Task: estimate the r²SCAN result for cubic TaFe₃ (Fm-3m).
Answer: DOS within ~0.4 eV of EF 0.637 states/eV per atom, spin polarization near the Fermi level 4.24 %, modulus of rigidity (Hill average) 72.71 GPa, Young's modulus (Voigt–Reuss–Hill average) 192.1 GPa, highest zone-center phonon frequency of the computed cell 269.1 1/cm and maximum local spin moment 2.793 μ_B

Q: What does HSE give for rhombohedral SrCa₃Pt₂Pd (R-3m) (ordered R-3m structure with 50% unlike-atom pairs)?
A: The DOS within ~0.4 eV of EF is 0.270 states/eV per atom.

Q: What does r²SCAN give for hexagonal MoGa₂ (P6₂22)?
A: The DOS within ~0.4 eV of EF is 0.381 states/eV per atom.

Task: estimate the r²SCAN+rVV10 result for rhombohedral Sc₅Hf₃O₈ (R-3m).
Answer: DOS within ~0.4 eV of EF 0.395 states/eV per atom

Q: What does AM05 give for LaCo3CuC (P6/mmm)?
A: The DOS within ~0.4 eV of EF is 1.018 states/eV per atom.

Task: estimate the GGA-PBEsol result for orthorhombic Sr₄Cu₆AlGa (Fmm2) (using the Sr₄Au₆AlGa cell parameters).
Answer: DOS within ~0.4 eV of EF 0.585 states/eV per atom

Task: estimate the GGA-PBEsol result for orthorhombic FeRu₄CoAl₆ (Amm2) (remark: not the ground state).
Answer: DOS within ~0.4 eV of EF 0.711 states/eV per atom, spin polarization near the Fermi level -33.86 % and maximum local spin moment 1.718 μ_B

Q: What does GGA-PBEsol give for tetragonal V₆AlGa (P-4m2) (-1.5% (001) biaxial strain)?
A: The DOS within ~0.4 eV of EF is 1.425 states/eV per atom, the maximum local spin moment is 0.000 μ_B, the E(ε) − E(0) is -0.610 meV atom⁻¹ and the mean in-plane stress (negative in compression) is -0.005 GPa.

Q: What does PBEsol+SOC give for hexagonal MgNi₂Te₃ (P6₃22) (biaxially strained by +1.6% in the (0001) plane, cell otherwise fixed)?
A: The DOS within ~0.4 eV of EF is 0.629 states/eV per atom, the E(ε) − E(0) is 5.827 meV atom⁻¹ and the mean in-plane stress (negative in compression) is 2.809 GPa.

Q: What does r²SCAN give for orthorhombic Au₆Sn₂Bi₃Sb (Amm2) (+1.6% strain along [001], no Poisson relaxation)?
A: The DOS within ~0.4 eV of EF is 0.404 states/eV per atom, the E(ε) − E(0) is 2.146 meV atom⁻¹ and the axial stress under uniaxial loading (tensile positive) is 1.758 GPa.

Q: What does GGA-PBEsol give for tetragonal Ba₄Ag₈SnBiAs₆ (I-42m)?
A: The DOS within ~0.4 eV of EF is 0.311 states/eV per atom.

Q: What does GGA-PBEsol give for pyrochlore Lu₂V₂O₇ (ferromagnetic (001) sheets with alternating magnetization)?
A: The DOS within ~0.4 eV of EF is 0.567 states/eV per atom, the maximum local spin moment is 0.858 μ_B and the total energy referenced to the ferromagnetically initialised calculation is 59.03 meV per V atom.
In the lab, Lu2V2O7 (Fd-3m) shows an ordered moment of 0.97 μB (powder, for V, 5 K, SQUID saturation moment per V).

Task: estimate the rev-vdW-DF2 result for orthorhombic Cu₃Mo₁₃ (Amm2).
Answer: DOS within ~0.4 eV of EF 0.826 states/eV per atom

Task: estimate the GGA-PBEsol result for Fe4Ge (I4/m) (spins 120° spiral).
Answer: DOS within ~0.4 eV of EF 1.535 states/eV per atom, maximum local spin moment 1.671 μ_B and total energy with respect to the ferromagnetically initialised state 254.2 meV per Fe atom

Task: estimate the r²SCAN result for ZrMoSn2S8 (C2/m).
Answer: DOS within ~0.4 eV of EF 0.430 states/eV per atom

Task: estimate the HSE result for orthorhombic BaPb₆ (Cmcm).
Answer: DOS within ~0.4 eV of EF 0.408 states/eV per atom